Compound & Symmetry & Theory & Remark & E_form [eV per atom] & experiment \\
\hline
As4 Ga1 In4 P1 & R3m, rhombohedral & WC & doubtful: it includes the strain energy of another functional's geometry & -0.20 & - \\
AlMoN2 & Pmma & LDA & doubtful: it includes the strain energy of another functional's geometry & -1.12 & - \\
K2CdGe & Cmcm & r2SCAN & - & -0.21 & - \\
tungsten dioxide & I41/amd, tetragonal & HSE06 & doubtful: it includes the strain energy of another functional's geometry & -1.66 & WO2 (P21/c): formation enthalpy = -589.6 kJ/mol (298 K, Kubaschewski thermochemical tables) \\